DFT (r2SCAN) predicts that Cs2ZrO3 (Cmc21) has a formation energy of -2.59 eV/atom.
DFT (r2SCAN) gives NdRh2Sb2 (P4/nmm) (remark: 4f moments left out; the magnetic order is undecided) a total magnetic moment per atom of 0.08 μB per atom.
hybrid DFT (HSE06) gives Mg3HgTe4 (P-43m) a calculated energy gap of 1.78 eV.
r2SCAN+rVV10 predicts that GaOCl (Pmmn) has a CBM effective mass of 0.37 m_0.
hybrid DFT (HSE06) predicts that CuThNSe (P4/nmm) has a calculated energy gap of 2.26 eV.
r2SCAN+U gives CuCr2O7 (C2) a calculated energy gap of 0.89 eV.
DFT (PBE) predicts that BiO2 (P-3m1) has a crystal density of 6.59 g cm⁻³, a formation energy ΔEcp relative to the most competing phases of 267 meV per atom, an atomization energy per atom of 3.66 eV/atom and an electronic density of states at the Fermi level N(EF) of 0.80 per eV per atom.
DFT (r2SCAN) predicts that Hg2Nb2O7 (Fd-3m) has a total magnetic moment per atom of 0.00 μB per atom.
DFT (r2SCAN) predicts that NaYTiO4 (Pbcm) has a volume of 12.4 Å³ per atom.
When the (110) surface of Rh (Fm-3m) is measured, the work function is 4.8 eV ((110) face). DFT (PBE) gives Rh(110) surface a work function φ of 4.55 eV.
DFT (r2SCAN) predicts that Zr3Pd5 (P4/nmm) has a formation energy of -0.74 eV/atom.
hybrid DFT (HSE06) predicts that Th2N2S (P-3m1) has a total magnetic moment per atom of 0.00 μB per atom.
Our DFT code (PBEsol) gives Ru: the Ru(0001) surface with 1 N, 1 O, 1 Ru and 1 H added, structure 6d55f4 a ΔE vs. initial structure of 0.22 eV.
DFT (PBE) predicts that orthorhombic CrB(111) surface (without spin polarization) has a γ_surf of 2.77 J m-2.
VASP (LDA) gives the Zn knock-out event in GaAs at +0.3% lattice strain a barrier to recombination of 0.213 eV and a relaxation volume per defect pair of -5.44 Å³.
r2SCAN+rVV10 gives ThCr2Si2-type BaNi2As2(103) surface (without spin polarization) a γ_surf of 0.78 J m-2.
r2SCAN+rVV10 gives Pb3Cu2Si2S8 (C2) a total magnetic moment per atom of 0.00 μB per atom.
r2SCAN+rVV10 predicts that LaMg3P3 (Pnma) has a formation energy of -1.06 eV/atom.
In experiments on KCl (Fm-3m), the formation enthalpy is -436.7 kJ/mol (298 K, Kubaschewski thermochemical tables). r2SCAN+rVV10 predicts that CsCl-type KCl has a formation energy of -2.26 eV/atom.
DFT (r2SCAN) predicts that the (11-22) surface of K2ZrO3 (P63/mcm) (another cut) has a γ_surf of 0.73 J m-2.
VASP (PBE, initial state) predicts that a dimerized surface with H–Si–O–Si(O)(O)–OH units, strained by +2 percent has an O 1s CLS of -0.24 eV, a Si 2p chemical shift for the left atom of 0.46 eV and a Si 2p CLS (right atom) of 1.59 eV.
DFT (r2SCAN) predicts that ThAlSi2 (P-3m1) has a crystal density of 6.27 g cm⁻³, a formation energy ΔEcp relative to the most competing phases of -4 meV per atom, an atomization energy per atom of 5.19 eV/atom and an electronic density of states at the Fermi level N(EF) of 0.42 per eV per atom.
r2SCAN, against HSE06's band edges predicts that a hydrogen interstitial (H_i) in TmAgSe2 (P2_12_12_1) (remark: 4f levels left out) has a deepest defect level measured from the nearest band edge of 0.90 eV, a donor energy level below the bottom of the conduction band of 0.90 eV and a Hi acceptor level above the VBM of 1.12 eV.
DFT (PBE) predicts that BaTh3Ir4(001) surface (Pmmn) has a γ_surf of 0.16 J m-2.
Measurements on Pb3(PO4)2 (C2/c) find a formation enthalpy of -2594 kJ/mol, or -2.068 eV/atom (298.15 K). DFT (r2SCAN) gives β-Pb3(PO4)2 (R-3m) a formation energy of -2.05 eV/atom.
vdW-DF3-opt2 predicts that Cs3I2 (R-3m) has a crystal density of 3.24 g cm⁻³, a formation energy ΔEcp relative to the most competing phases of 61 meV per atom and an electronic density of states at the Fermi level N(EF) of 0.27 per eV per atom.
r2SCAN+rVV10 gives Mg2PoSe (I-42d) a formation energy of -1.07 eV/atom.
Experimentally, RbTaWO6 (Fd-3m) has a band gap of 3.8 eV (powder). hybrid DFT (HSE06) predicts that RbTaWO6 (Imma) has a calculated energy gap of 4.23 eV.
hybrid DFT (HSE06) predicts that TlOCl (Aem2) has a calculated Eg (direct) of 2.11 eV.
r2SCAN+rVV10 predicts that Cs2PbO2(010) surface (P2_1/c) has a γ_surf of 0.18 J m-2.
VASP (PBEsol with hybrid band edges) gives WS2 doped to 10^20.54 cm⁻³ with niobium and grown at 1100 °C with the anion chemical potential a fraction 0.6 of the way from the anion-poor to the anion-rich limit a common logarithm of the number of holes per cubic centimeter of 20.54, an acceptor level above the valence band maximum of 0.186 eV, a log10 of the solid solubility limit in atoms/cm³ of 20.41 and a μ − μ_sat of 0.114 eV.
DFT (r2SCAN) predicts that LuIr4B4 (P4_2/n) has a formation energy of -0.54 eV/atom.